compound & space group & functional & remark & result & observed \\
\hline
aluminum nitride & P4$_{2}$/mnm & LDA & - & calculated band gap 3.96 eV & AlN (2H, P63mc): band gap 6.2 eV (300 K) \\
PbVAsO$_{6}$ & P312 & r²SCAN+rVV10 & - & hole mass (harmonic mean over directions) 0.595 m_e & - \\
Zr$_{6}$AgP$_{2}$ & P-62m & PET-OMat-S (machine-learned potential) & - & formation energy -0.62 eV/atom & - \\
K2CsOI & P4/mmm & LDA & doubtful: it includes the strain energy of another functional's geometry & formation energy -1.45 eV/atom & - \\
ordered Zr$_{0.5}$Ti$_{0.5}$Si & Pmn2$_{1}$ & r²SCAN & - & formation energy -0.88 eV/atom & - \\
zinc-blende strontium oxide & F-43m & GGA-PBEsol & - & mean lattice thermal conductivity at 300 K 24.59 W/(m K); mean lattice thermal conductivity at 300 K with a single isotope of each element 24.77 W/(m K) & SrO (Fm-3m): thermal conductivity 10 W/(m K) (300 K) \\
Ta$_{2}$AgAl & I4/mmm & LDA & without LO-TO splitting & highest zone-center phonon frequency 300 cm-1 & - \\
CsRbPbBrI$_{3}$ & Imm2 & r²SCAN & doubtful: the cell and its end members may not have kept one structure & energy of mixing from Cs2PbBrI3 and Rb2PbBrI3 in the Immm structure 0.484 meV/atom & - \\
Tl$_{3}$TaS$_{4}$ & I-43m & HSE06 & without LO-TO splitting & highest zone-center phonon frequency 435 cm-1 & - \\
beryllium telluride & F-43m & LDA & doubtful: it includes the strain energy of another functional's geometry & energy relative to the wurtzite structure -4.58 meV/atom & - \\
ordered Zn$_{1.5}$Cd$_{0.5}$AlPN$_{4}$ & P1 & SG4 & - & hole mass (harmonic mean over directions) 1.105 m_e & - \\
GaAlIn3BAs6 & Cm, no. 8 & GGA-PBEsol & - & volume 23.5 Å³/atom & - \\
Mg2ZrO4 & C2/m & r²SCAN & - & lattice constant a 10.95 Å; lattice constant b 3.334 Å; lattice constant c 5.150 Å; density 3.749 g/cm³; mean distance to the nearest neighbour 1.984 Å; β of the conventional cell 106.2 ° & - \\
InAg & P63/mmc & r²SCAN+rVV10 & - & volume 22.2 Å³/atom & - \\
CdPdAu$_{6}$ & I4/mmm & r²SCAN & - & formation energy -0.14 eV/atom & - \\
La6MoO12 & R-3 & LDA & doubtful: it includes the strain energy of another functional's geometry & formation energy -3.56 eV/atom & - \\